AgInOS [No. 160] was studied in BLYP (remark: without LO-TO splitting), where its ω<sub>max</sub>(Γ) equals 307 cm^-1.

Within PET-OMAD-S (machine-learned potential), Sn8STe7 [Pmmm] (remark: without LO-TO splitting) is found to have an ω<sub>max</sub>(Γ) of 136 cm^-1.

Within PET-MAD-S 1.6+D3(BJ) (machine-learned potential), Ga4TeSeS2 [P3m1] (-3% equibiaxial strain in (0001), other strain components zero) (remark: without LO-TO splitting) is found to have an ω<sub>max</sub>(Γ) of 357 cm^-1.

Ga3Al2P5 [R3m] was studied in GFN1-xTB (tight binding) (remark: without LO-TO splitting), where its ω<sub>max</sub>(Γ) equals 404 cm^-1.

ordered Hf<sub>0.5</sub>Ti<sub>0.5</sub>O<sub>2</sub> [No. 7] (under biaxial strain of -0.8% in the (001) plane) was studied in PET-OMat-S (machine-learned potential) (remark: without LO-TO splitting), where its ω<sub>max</sub>(Γ) equals 767 cm^-1.

Within PBEsol, RbLuF<sub>4</sub> [No. 166] (remark: without LO-TO splitting) is found to have an ω<sub>max</sub>(Γ) of 476 cm^-1.

ordered Sn<sub>0.25</sub>Si<sub>0.75</sub>C [No. 156] was studied in PBEsol (remark: without LO-TO splitting), where its ω<sub>max</sub>(Γ) equals 894 cm^-1.

PtCo<sub>7</sub>Si<sub>4</sub> [No. 25] was studied in SevenNet-0 (machine-learned potential) (remark: without LO-TO splitting), where its ω<sub>max</sub>(Γ) equals 458 cm^-1.

Within r2SCAN, In<sub>2</sub>GaPSb<sub>2</sub> [No. 119] (+1% [001] uniaxial strain) (remark: without LO-TO splitting) is found to have an ω<sub>max</sub>(Γ) of 288 cm^-1.

Within r2SCAN+rVV10, WMoS2Se2 [P3m1] (+2% biaxial strain in the (0001) plane) (remark: without LO-TO splitting) is found to have an ω<sub>max</sub>(Γ) of 433 cm^-1.

TiNb<sub>5</sub>CN<sub>5</sub> [No. 99] was studied in PET-OMat-S (machine-learned potential) (remark: without LO-TO splitting), where its ω<sub>max</sub>(Γ) equals 645 cm^-1.

CrNbO<sub>4</sub> [No. 44] was studied in SevenNet-0 (machine-learned potential) (remark: without LO-TO splitting), where its ω<sub>max</sub>(Γ) equals 862 cm^-1.

Cd3SSeTe [P3m1] was studied in SevenNet-0 (machine-learned potential) (remark: without LO-TO splitting), where its ω<sub>max</sub>(Γ) equals 204 cm^-1.

Cs3KAg2Sb2 [Pm] was studied in PBE (remark: without LO-TO splitting), where its ω<sub>max</sub>(Γ) equals 177 cm^-1.

ordered Sc<sub>0.75</sub>In<sub>0.25</sub>N [No. 221] (lattice parameters set to Sc<sub>3</sub>TiN<sub>4</sub> values) was studied in PET-MAD-S 1.6 (machine-learned potential) (remark: without LO-TO splitting), where its ω<sub>max</sub>(Γ) equals 593 cm^-1.

Experimentally, unstrained InAs (zincblende, F-43m) has a highest zone-centre phonon of 217.4 cm⁻¹ (300 K, polarized micro-Raman). zinc-blende InAs (under biaxial strain of +1% in the (110) plane) was studied in GFN1-xTB (tight binding) (remark: without LO-TO splitting), where its ω<sub>max</sub>(Γ) equals 225 cm^-1.